Calculated properties

When TiS2 (C2/m) at ambient pressure is measured, the volume is 39.12 Å³/atom (diffraction). PET-OMAD-S (machine-learned potential) gives spinel TiS2 (P = 6 GPa) a cell volume per atom of 16.8 Å^3/atom.

PBEsol predicts that monoclinic Al2GaP3 (Cm) has a ΔEf of -0.52 eV per atom.